{"formula": "RbSSeTi", "sg": "Pmm2", "case": "at the lattice parameters of KTiSSe", "xc": "HSE06", "maximum site-projected spin moment [μB]": 0.787}
{"formula": "Ga5Ni9Y4", "sg": "R-3m", "xc": "PBE", "maximum site-projected spin moment [μB]": 0.000}
{"formula": "Ca2NiMoO6", "sg": "Fm-3m", "xc": "PBE+U", "maximum site-projected spin moment [μB]": 1.704}
{"formula": "AgCrS2", "sg": "R3m", "case": "under uniaxial strain of -0.75% in the [1-100] direction", "xc": "PBEsol", "maximum site-projected spin moment [μB]": 2.826, "energy difference ΔE with respect to the unstrained lattice [meV/atom]": 0.316, "stress along the uniaxial loading direction (positive for tension) [GPa]": -0.691, "measured": "AgCrS2 (R3m): ordered moment = 2.66 μB (for Cr, at 1.5 K, by neutron diffraction, on a powder)"}
{"formula": "K2NiO2", "sg": "I4/mmm", "case": "-1.2% biaxial strain in the (001) plane", "xc": "PW91", "maximum site-projected spin moment [μB]": 1.264, "energy difference ΔE with respect to the unstrained lattice [meV/atom]": 1.047, "mean in-plane stress σ∥ (positive = tensile) [GPa]": -0.719}
{"formula": "CsRbVF7", "sg": "Pmmn", "xc": "PBE+U", "maximum site-projected spin moment [μB]": 0.000}
{"formula": "F4KNaNi", "sg": "Fmm2", "case": "ε_biax = -0.5% in the (001) plane", "xc": "PBE", "maximum site-projected spin moment [μB]": 1.581, "energy difference ΔE with respect to the unstrained lattice [meV/atom]": 0.420, "mean in-plane stress σ∥ (positive = tensile) [GPa]": -0.556}
{"formula": "Lu2MoN2O2", "sg": "P-6m2", "case": "pressure: 2.5 GPa", "xc": "HSEsol", "maximum site-projected spin moment [μB]": 0.789}
{"formula": "Ce2YScO6", "sg": "P3m1", "xc": "LDA (VWN)", "maximum site-projected spin moment [μB]": 0.864}
{"formula": "NiAs-type MnTe", "case": "ε_biax = -1% in the (0001) plane", "xc": "PBE", "maximum site-projected spin moment [μB]": 4.113, "energy difference ΔE with respect to the unstrained lattice [meV/atom]": 1.262, "mean in-plane stress σ∥ (positive = tensile) [GPa]": -0.812, "Fermi velocity averaged over the Fermi surface [10⁵ m/s]": 3.104, "measured": "unstrained MnTe (NiAs type, P63/mmc): ordered moment = 5 μB (for Mn)"}
{"formula": "Co2O7Si2Sr", "sg": "Pmn2_1", "xc": "r²SCAN", "maximum site-projected spin moment [μB]": 2.630}
{"formula": "Bi3Eu", "sg": "P4/mmm", "xc": "LDA", "maximum site-projected spin moment [μB]": 7.016}
{"formula": "Rb3NiF5", "sg": "P4/mbm", "xc": "PBE+U", "maximum site-projected spin moment [μB]": 1.780}
{"formula": "Ni", "case": "↑↓↑↓ spin stacking of (001) planes", "xc": "LDA", "maximum site-projected spin moment [μB]": 0.000, "measured": "Ni (fcc, Fm-3m): ordered moment = 0.6 μB (for Ni, 0 K, neutron diffraction)"}
{"formula": "CdNi2O10Zn7", "sg": "P3m1", "xc": "r²SCAN", "maximum site-projected spin moment [μB]": 1.640}
{"formula": "Al3Cu2O8Sc", "sg": "R-3m", "xc": "PBEsol", "maximum site-projected spin moment [μB]": 0.611}